DFT results

ordered Sn0.25Si1.25Ge0.5C [P3m1], +2.4% strain applied along the [1-100] axis by DFT-PBE -> lattice constant a 3.467 Å, c-axis lattice parameter 17.34 Å, calculated density 4.226 g/cm³, average nearest-neighbor distance 1.993 Å, shortest Sn–neighbor distance in the first coordination shell 2.143 Å, longest Sn bond length in the first coordination shell 2.150 Å
Ga3AsSb2 [Imm2], -2.4% [100] uniaxial strain, lateral dimensions fixed by DFT-PBE (remark: without LO-TO splitting) -> highest phonon wavenumber at q = 0 (without LO–TO splitting) 244 cm-1
ordered Ga0.5Al0.5Sb [Pm], +1.6% [010] uniaxial strain, lateral dimensions fixed by DFT-PBEsol -> theoretical smallest direct gap 0.255 eV
NbSbBr [P3m1], +1% biaxial strain in the (0001) plane, other dimensions held by PBE+D3(BJ) -> N(E) within ~0.2 eV of EF 0.758 states/eV per atom, average electron speed at the Fermi level 3.290 10⁵ m/s, total energy per atom referenced to zero strain 2.503 meV per atom, average in-plane normal stress (+ tensile, − compressive) 1.659 GPa
AgCu3O2 [R-3m] by AM05 (remark: without LO-TO splitting) -> highest phonon wavenumber at q = 0 (without LO–TO splitting) 608 cm-1
SnZnO2 [P4mm] by rev-vdW-DF2 -> wavenumber of the lowest-lying optical phonon at the Brillouin zone centre (negative if imaginary) 145.8 cm-1
4H-Ag [P63/mmc] by DFT (LDA) (remark: doubtful) -> average electron speed at the Fermi level 12.99 10⁵ m/s
InAg7O4 [C2/m], (001) biaxial strain, ε = +0.75% by PET-OMAD-S (machine-learned potential) -> atomic volume 17 Å^3/atom
ordered In0.125Al0.875 [P4/mmm] by optB86b-vdW -> atomic volume 18 Å^3/atom
trigonal Te, (0001) biaxial strain, ε = -1% by PBE+D3(BJ) -> atomic volume 31 Å^3/atom; vs experiment: unstrained Te (P3121): volume = 33.99 Å³/atom (diffraction)
NiAs-type CrSb by SevenNet-l3i5 (machine-learned potential) -> atomic volume 20 Å^3/atom; vs experiment: volume = 19.88 Å³/atom (diffraction)
LiMnF3 [Pm-3m] by HSEsol -> largest atomic spin magnetic moment 4.585 Bohr magnetons
PbMg5S3Se3 [Cm] by SevenNet-0 (machine-learned potential) -> atomic volume 27 Å^3/atom
zinc-blende GaN [F-43m] by DFT-PBE (remark: without LO-TO splitting) -> highest phonon wavenumber at q = 0 (without LO–TO splitting) 556 cm-1; vs experiment: highest zone-centre phonon = 552 cm⁻¹
ScCl2 [Fm-3m] by DFT-r2SCAN -> N(E) within ~0.2 eV of EF 1.867 states/eV per atom, average electron speed at the Fermi level 1.169 10⁵ m/s
TaNb2CN2 [Immm] by MACE-MPA-0 (machine-learned potential) -> atomic volume 11 Å^3/atom
MgS2 [R-3m] by r2SCAN+D4 -> Hill-averaged shear modulus GH 19.83 GPa, VRH-averaged elastic modulus E 54.01 GPa, Poisson's ratio (Voigt–Reuss–Hill average) 0.362, polycrystalline longitudinal sound velocity 6.155 km s⁻¹, vt (polycrystal) 2.866 km s⁻¹, Debye characteristic temperature from elastic data 352.4 K
4H-ZnS [P6_3mc] by DFT-r2SCAN -> me* 0.20 m_e; vs experiment: ZnS (hexagonal (C6v)): electron mass = 0.28 m_e (single crystal)
ordered PbS0.5Se0.5 [C2/m], (001) biaxial strain, ε = +1% by DFT-r2SCAN -> total energy per atom referenced to zero strain 1.720 meV per atom, average in-plane normal stress (+ tensile, − compressive) 1.005 GPa
Ti7C2N5 [C2/m], 52% unlike-species pairs, C2/m ordering by DFT-PBEsol -> N(E) within ~0.4 eV of EF 0.346 states/eV per atom
PbHf3Se8 [Cmmm], -1.5% strain applied along the [010] axis by SevenNet-l3i5 (machine-learned potential) -> atomic volume 28 Å^3/atom
HfTi3O8 [I-42m] by DFT-PBEsol -> formation enthalpy -3.2 eV per atom
ZnPbO2 [P4mm] by HSE06@PBE -> theoretical energy gap 2.9 eV
Ca2SnSb [Amm2] by MACE-MPA-0 (machine-learned potential) -> atomic volume 30 Å^3/atom
Pt2SnTe6 [P-3m1], -3% [1-100] uniaxial strain, lateral dimensions fixed by PBE+D3(BJ)-ATM -> N(E) within ~0.2 eV of EF 0.463 states/eV per atom, total energy per atom referenced to zero strain 9.661 meV per atom, σ_uniaxial (tensile > 0) -3.951 GPa
Ba3HfPb2O9 [P4/mmm] by MACE-MPA-0 (machine-learned potential) -> Hill-averaged shear modulus GH 65.31 GPa, VRH-averaged elastic modulus E 165.3 GPa, elastic stiffness coefficient c11 221.2 GPa, elastic stiffness coefficient c12 66.11 GPa, elastic stiffness coefficient c13 65.63 GPa, elastic stiffness coefficient c33 222.5 GPa
HfGe3O8 [P-42m] by DFT-r2SCAN -> wavenumber of the lowest-lying optical phonon at the Brillouin zone centre (negative if imaginary) -201.5 cm-1, average high-frequency dielectric constant 4.502, long-wavelength refractive index n∞ averaged over polarisation directions 2.122
CaLaFe2O6 [Fm-3m] by DFT-r2SCAN (remark: doubtful: it includes the strain energy of another functional's geometry) -> formation enthalpy -2.5 eV per atom
GaSc2N3 [P3m1] by PET-OMAD-S (machine-learned potential) -> atomic volume 13 Å^3/atom
MoGeSi [I4mm], +0.8% biaxial strain in the (001) plane by PET-OMat-S (machine-learned potential) -> total energy per atom referenced to zero strain 2.286 meV per atom, average in-plane normal stress (+ tensile, − compressive) 3.147 GPa
NbW2S5Se, nanosheet, uniaxially strained by -1.5% along a shortest lattice vector by DFT-PBE (remark: doubtful) -> work function φ 5.7 eV
Sc6TiTe2 [P-62m] by MACE-MPA-0 (machine-learned potential) -> atomic volume 23 Å^3/atom